Calculated properties

We ran OFR2 on LuAu2 (P6/mmm) (+3.6% uniaxial strain along [0001], other dimensions held) and found that its N(E) within ~0.2 eV of EF is 0.574 states/eV per atom, its mean magnitude of the group velocity on the Fermi surface is 6.052 10⁵ m/s and its axial stress under uniaxial loading (tensile positive) is 3.985 GPa. When In3AlGaPAs4 (C2) is calculated with HSE06, the calculated band-gap energy is 1.1 eV. We ran PBEsol on a sheet of As5P (remark: without LO-TO splitting) and found that its highest phonon wavenumber at q = 0 (without LO–TO splitting) is 364 cm^-1. We ran WC on YInCu2O2Se2 (P4mm) and found that its N(E) within ~0.2 eV of EF is 0.217 states/eV per atom. We ran PBEsol on Mg2Mn2S3Te (R3m) and found that its Voigt–Reuss–Hill shear modulus is 14.39 GPa, its aggregate Young's modulus Y (VRH) is 39.67 GPa, its C11 is 82.55 GPa, its C12 is 46.43 GPa, its C13 is 37.57 GPa and its C33 is 80.46 GPa. We ran EAM (force field) on Fe7Co2Al3 (Cm) and found that its min. optical phonon freq. at Γ (imag. as negative) is 105.6 cm^-1. We ran PBEsol on MgPb4SSe4 (I4/m) and found that its enthalpy of formation is -0.7 eV atom⁻¹. When C4H6N6O3 (C2/c) (at 4 GPa) is calculated with r2SCAN+D3(BJ) (remark: doubtful), the hole effective mass mh* harmonically averaged over directions is 3.122 m0. We ran MACE-MPA-0 (machine-learned potential) on MoRuCo (P21/m) and found that its enthalpy of formation is 0.0 eV atom⁻¹. We ran LDA on Mn2Pd3Ag4Au2 (C2/m) (no spin) and found that its N(E) within ~0.4 eV of EF is 1.536 states/eV per atom. We ran HSE06 on CsNaOsO4 (I-4) and found that its electron effective mass is 4.38 m0. When Be2AlGaSi2P6 (P1) is calculated with HSE06, the enthalpy of formation is -0.5 eV atom⁻¹. We ran PBEsol on Au8AgPb2 (C2/m) and found that its volumetric mass density is 16.22 g/cc, its mean nearest-neighbour distance is 2.814 Å, its length of lattice vector a is 17.98 Å, its unit-cell parameter b is 3.854 Å, its lattice constant c is 6.508 Å and its β (conventional cell) is 107.7 degrees. We ran AM05 on Cu2CoSn (F-43m) (on the lattice of Au2CoSn) and found that its N(E) within ~0.2 eV of EF is 1.005 states/eV per atom, its mean magnitude of the group velocity on the Fermi surface is 2.966 10⁵ m/s, its electron spin polarization in an energy window around EF is -60.14 % and its largest local magnetic moment (spin contribution) is 1.381 μB. We ran r2SCAN on Lu3Al7 (Cmmm) and found that its N(E) within ~0.2 eV of EF is 0.521 states/eV per atom. When BaAgAlF6 (P312) is calculated with PET-MAD-S 1.6 (machine-learned potential) (remark: without LO-TO splitting), the highest phonon wavenumber at q = 0 (without LO–TO splitting) is 551 cm^-1. When CoAg4Cu3 (P3m1) is calculated with MACE-MPA-0 (machine-learned potential), the min. optical phonon freq. at Γ (imag. as negative) is 29.18 cm^-1. We ran AM05 on Cu4Ag2Al9 (C2/m) and found that its N(E) within ~0.4 eV of EF is 0.320 states/eV per atom. When MgZnSSe (P2/m) (at 9 GPa) is calculated with r2SCAN, the N(E) within ~0.2 eV of EF is 0.109 states/eV per atom. When Ru3Ge (Fm-3m) is calculated with HSE06 (remark: doubtful: it includes the strain energy of another functional's geometry), the enthalpy of formation is 0.0 eV atom⁻¹. When ScBiH2ClI3 (P3m1) is calculated with MACE-MPA-0+D3(BJ) (machine-learned potential), the enthalpy of formation is -0.9 eV atom⁻¹. When Ba2SiO4 (P21/m) (-1.2% biaxial strain in the (100) plane) is calculated with PBEsol, the volume per atom is 17 Å³ per atom. When unstrained Ba2SiO4 (Pnma) is measured, the volume is 15.84 Å³/atom (diffraction). We ran SevenNet-l3i5 (machine-learned potential) on FeMn2Ni (P2/m) and found that its enthalpy of formation is 0.0 eV atom⁻¹. When Pb2CdSnTe4 (F222) is calculated with HSE06, the N(E) within ~0.4 eV of EF is 0.035 states/eV per atom. We ran r2SCAN on HoNiBi (F-43m) and found that its total magnetic moment per atom is 1.3 μ_B/atom. When SrPbSn2O6 (I-42m) is calculated with r2SCANh, the photon energy at which the absorption coefficient reaches 10 μm⁻¹ is 4.873 eV, the reflectance at 589 nm is 12.93 %, the n(589 nm) is 2.123, the absorption index k at 589 nm is 0.000, the n(193 nm) is 2.509 and the absorption index k at 193 nm is 1.082. When Na2ScInCl6 (R3) is calculated with HSEsol, the calculated band-gap energy is 3.6 eV. We ran TM on CrNi2 (Pnma) and found that its N(E) within ~0.4 eV of EF is 1.237 states/eV per atom. When BaMo2O4 (I41/amd) is calculated with PBEsol, the total magnetic moment per atom is 0.0 μ_B/atom. When CsTiSe2 (C2/c) (-3% biaxial strain in the (100) plane, other dimensions held) is calculated with WC, the calculated band-gap energy is 0.4 eV. When MgY5Mn3Ni3 (Imm2) is calculated with PBEsol+DMFT, the long-time d-shell moment in the paramagnet (maximum over sites) is 3.204 μB and the maximum instantaneous local moment of a d shell is 3.389 μB. We ran PET-OMAD-S (machine-learned potential) on PbSi4 (Imm2) (on the lattice of SnSi4) and found that its compression modulus is 79 GPa.